DFT results

Ga2TaAsO8 (Cmmm), (010) biaxial strain, ε = -3.6% by r²SCAN => lattice constant a 6.074 Å, lattice constant b 6.683 Å, lattice constant c 5.733 Å, density 7.468 g/cm³, mean distance to the nearest neighbour 1.838 Å, shortest distance from As to its first shell of neighbours 1.778 Å
TiTaAlC (P63mc) by r²SCAN => lattice constant a 3.059 Å, lattice constant c 13.83 Å, density 7.937 g/cm³, mean distance to the nearest neighbour 2.311 Å
SnPbGe2 (Pmc21), (001) biaxial strain, ε = +1.6% by r²SCAN => lattice constant a 4.462 Å, lattice constant b 7.741 Å, lattice constant c 7.191 Å, density 6.299 g/cm³, mean distance to the nearest neighbour 2.702 Å, shortest distance from Sn to its first shell of neighbours 2.679 Å
N2S3O (Cc) by r²SCAN+D3(BJ) => lattice constant a 7.630 Å, lattice constant b 9.074 Å, lattice constant c 7.116 Å, density 2.117 g/cm³, mean distance to the nearest neighbour 1.548 Å, β of the conventional cell 116.8 °; vs experiment: a = 7.617, b = 9.23, c = 7.05 Å (93 K, X-ray diffraction, on the paper's own axes)
SnSi3 (Pmmn), -1.5% uniaxial strain along [010] by r²SCAN => lattice constant a 4.033 Å, lattice constant b 7.961 Å, lattice constant c 5.774 Å, density 3.636 g/cm³, mean distance to the nearest neighbour 2.392 Å, shortest distance from Sn to its first shell of neighbours 2.560 Å
In2GaAlP4 (Cm), (100) biaxial strain, ε = -3.6% by r²SCAN => lattice constant a 13.62 Å, lattice constant b 3.873 Å, lattice constant c 6.706 Å, density 4.286 g/cm³, mean distance to the nearest neighbour 2.382 Å, shortest distance from In to its first shell of neighbours 2.467 Å
Sr2ZnO2Br2 (C2/m), -1% biaxial strain in the (100) plane by r²SCAN => lattice constant a 11.54 Å, lattice constant b 3.976 Å, lattice constant c 7.785 Å, density 4.729 g/cm³, mean distance to the nearest neighbour 2.356 Å, shortest distance from O to its first shell of neighbours 1.794 Å
CaYTeSe (Cm) by r²SCAN => lattice constant a 7.339 Å, lattice constant b 4.234 Å, lattice constant c 7.503 Å, density 5.058 g/cm³, mean distance to the nearest neighbour 2.968 Å, mean distance from Ca to its 6 nearest neighbours 3.041 Å